DFT results

| Crystal | Symmetry | measured | Method | Result |
|---|---|---|---|---|
| Mn2WO7 | P3, #143 | - | r2SCAN+U+rVV10 | calculated smallest direct gap 1.11 eV |
| NiO | P63/mmc, #194 | NiO (R-3m): band gap = 4.0 eV (powder, O K-edge x-ray emission and absorption); NiO (bunsenite, Fm-3m): density = 6.67 g/cm³ | hybrid DFT (HSE06) | calculated smallest direct gap 4.49 eV; theoretical density 6.76 g/cm³; decomposition energy (negative if stable) 79 meV per atom |
| As16O41 | P1, #1 | - | hybrid DFT (HSE06) | calculated smallest direct gap 3.09 eV; calculated E_g (with SOC) 3.07 eV |
| Sr3YTiO6 | R-3c | - | hybrid DFT (HSE06) | calculated smallest direct gap 2.31 eV |